Calculated properties

ordered Si0.5Ge0.5 in Pmna, +4.5% shear deformation between [100] and [010] by MS2 (remark: without LO-TO splitting) => highest-frequency Γ mode without LO–TO splitting 513 cm⁻¹ [experiment: Si0.5Ge0.5 (diamond-type random alloy, Fd-3m): highest zone-centre phonon = 490 cm⁻¹ (film, 300 K, Raman scattering)]
YSc2InN4 in I-4m2 by PBEsol => θD from elastic constants 659.9 K
PbSnO2Se in I4mm by PBEsol => lattice constant a 3.723 Å, lattice parameter c 12.61 Å, crystal density 8.301 g/cm³, mean distance to the closest neighbouring atom 2.380 Å, minimum first-shell distance around Sn 2.146 Å, maximum first-shell bond length around tin 2.146 Å
TiSi3O8 in P-4m2, Pmm2 ordering by MACE-MPA-0 (machine-learned potential) => E − E(P-4m2 ordering) 0.000 meV/atom
ScHf2Nb in Pmm2 by SevenNet-0 (machine-learned potential) (remark: doubtful: it relaxed to a cell whose proportions differ from the given one's by over 8%) => volume 21.6 Å³/atom
Fe in I4/mmm by MEAM (force field) (remark: doubtful: it relaxed to a cell whose proportions differ from the given one's by over 8%) => volume 11.8 Å³/atom [experiment: Fe (Im-3m): volume = 11.64 Å³/atom (10 K, diffraction)]
Sr2HfTiO6 in I4/m by LDA (remark: doubtful) => electron band mass 0.76 m₀
W2AuAl5 in P4/mmm, (001) biaxial strain, ε∥ = +1.5%, ε⊥ = 0 by PBE => calculated Eg 0.00 eV
AlPO4 in I-4, +1% biaxial strain in the (001) plane by HSE06@PBE => calculated Eg 7.61 eV [experiment: unstrained AlPO4 (phase not stated): optical gap = 8.1 eV]
ordered Mg0.25Cd0.5Hg0.25Te in Cm by GLLB-SC => calculated Eg 1.30 eV
TaNbCN in P3m1, -2.4% uniaxial strain along [0001] by r2SCAN => average transverse strain 0.397 %
Ca4PSbO in I4mm by PBE => electron band mass 0.26 m₀
ScTaSb2Cl2 in P2/m by revTPSS => average DOS within approximately ±0.2 eV of the Fermi level 0.475 states/eV per atom
CuSbBr4 in P2/m by LDA => lowest optical-branch frequency at the BZ center (negative for an imaginary mode) 41.68 cm⁻¹
Hf2ZrNb3N6 in P3m1, +1% (0001) biaxial strain by WC => average DOS within approximately ±0.4 eV of the Fermi level 0.381 states/eV per atom
KLaZr2O6 in I-42m, +3% (100) biaxial strain by PBEsol => lattice parameter c 8.642 Å, crystal density 5.367 g/cm³, mean distance to the closest neighbouring atom 2.208 Å, minimum first-shell distance around O 2.088 Å, maximum first-shell bond length around oxygen 2.182 Å, εzz (z normal to the (100) plane) -2.704 %
CoNi2Cu in P2/m by LDA => formation energy 0.08 eV/atom
Ca2TiGeP4 in I-4 by PBEsol => volume 22.4 Å³/atom
MoZn3 in Pm-3m by rev-vdW-DF2 => νH 0.270, longitudinal wave velocity of the polycrystalline aggregate 5.378 km s⁻¹, transverse acoustic velocity vT in polycrystalline form 3.020 km s⁻¹, θD from elastic constants 413.3 K
Mg2SO in P4/mmm, (001) biaxial strain, ε∥ = +1%, ε⊥ = 0 by TASK => calculated Eg 5.50 eV
ZrZn3 in P63/mmc by PBE => crystal density 7.230 g/cm³, mean distance to the closest neighbouring atom 2.747 Å, lattice constant a 5.899 Å, lattice parameter c 4.379 Å, average of the 12 shortest interatomic distances from the Zr site 2.890 Å
TiSi3C4 in P3m1, +0.8% (0001) biaxial strain by PBE => volume 11.3 Å³/atom
FeCr2S4 in Fd-3m, at 5 GPa by r2SCAN => average DOS within approximately ±0.4 eV of the Fermi level 0.364 states/eV per atom, spin polarization near the Fermi level 96.53 %, maximum spin magnetic moment on a single atom 3.208 μB [experiment: FeCr2S4 (Fd-3m) at ambient pressure: ordered moment = 4.2 μB (powder, for Fe, neutron diffraction)]
SrSc2HfO6 in P4/mmm by PW91 => calculated Eg (direct) 1.737 eV